Computed values

With DFT (r2SCAN), we obtain for orthorhombic W₂Co₃Rh₃ (Amm2, orthorhombic) a cell volume per atom of 13.0 Å3/atom.
Calculations on monoclinic Rb₂PmTbO₄ (P2/m, monoclinic) with DFT (r2SCAN) yield a cell volume per atom of 17.9 Å3/atom.
With DFT (r2SCAN), we obtain for trigonal K₂Sn(AsO₄)₂ (P-3, trigonal) a cell volume per atom of 16.4 Å3/atom.
With DFT (r2SCAN), we obtain for orthorhombic ErRhSi (Pnma, orthorhombic) a cell volume per atom of 17.5 Å3/atom.
Calculations on orthorhombic La₂YSbO₇ (Imma, orthorhombic) with DFT (r2SCAN) yield a cell volume per atom of 14.6 Å3/atom.
Calculations on orthorhombic Y₄NiCu₃ (Pmm2, orthorhombic) with DFT (r2SCAN) yield a cell volume per atom of 21.1 Å3/atom.
Calculations on monoclinic LaIrSi (P2₁/c, monoclinic) with DFT (r2SCAN) yield a cell volume per atom of 21.8 Å3/atom. As measured, LaIrSi (P213) has a volume of 21.47 Å³/atom (diffraction).
Calculations on In3Ga2Bi4 (C2/m) with r2SCAN+rVV10 yield a cell volume per atom of 28.0 Å3/atom.
With DFT (r2SCAN), we obtain for orthorhombic AuZnAl (Fddd, orthorhombic) a cell volume per atom of 18.1 Å3/atom.
With DFT (r2SCAN), we obtain for tetragonal AuSn₃ (I4/mmm, tetragonal) a cell volume per atom of 25.8 Å3/atom.
Calculations on monoclinic ZrTa₆C₃S₆ (C2/m, monoclinic) with DFT (r2SCAN) yield a cell volume per atom of 16.0 Å3/atom.
With r2SCAN+rVV10, we obtain for monoclinic BaBSe₃ (P2₁/c, monoclinic) a cell volume per atom of 27.0 Å3/atom.
Calculations on hexagonal Ti₆VBi₂ (P-62m, hexagonal) with DFT (r2SCAN) yield a cell volume per atom of 18.9 Å3/atom.
Calculations on rhombohedral Y₈SiP₃Se₄ (R-3m, rhombohedral) with DFT (r2SCAN) yield a cell volume per atom of 23.8 Å3/atom.
With DFT (r2SCAN), we obtain for LaPtCu (P63/mmc) a cell volume per atom of 21.5 Å3/atom.
Calculations on tetragonal Ca₂IrAu (P4/mmm, tetragonal) with DFT (r2SCAN) yield a cell volume per atom of 21.4 Å3/atom.
With DFT (r2SCAN), we obtain for monoclinic FrAg(NO₃)₂ (C2/m, monoclinic) a cell volume per atom of 16.2 Å3/atom.
Calculations on orthorhombic Rb₅H₄Cl (Immm, orthorhombic) with r2SCAN+rVV10 yield a cell volume per atom of 28.7 Å3/atom.
With DFT (r2SCAN), we obtain for tetragonal FeNi₄Zn₅ (P4/mmm, tetragonal) a cell volume per atom of 11.8 Å3/atom.
With r2SCAN+U+rVV10, we obtain for triclinic C₈H₈Cu₃Na₂O₁₆ (P-1, triclinic) a cell volume per atom of 11.1 Å3/atom. When C8H8Cu3Na2O16 (P-1) is measured, the volume is 11.77 Å³/atom (293 K, diffraction).
With DFT (r2SCAN), we obtain for cubic Cr₆AlP (Pm-3, cubic) a cell volume per atom of 11.8 Å3/atom.
Calculations on monoclinic K₃IrF₆ (P2₁/c, monoclinic) with DFT (r2SCAN) yield a cell volume per atom of 16.9 Å3/atom.
With DFT (r2SCAN), we obtain for CrPuS3 (Pnma) a cell volume per atom of 18.7 Å3/atom.
With r2SCAN+rVV10, we obtain for monoclinic Tl₂SnS₂ (P2₁/c, monoclinic) a cell volume per atom of 27.7 Å3/atom.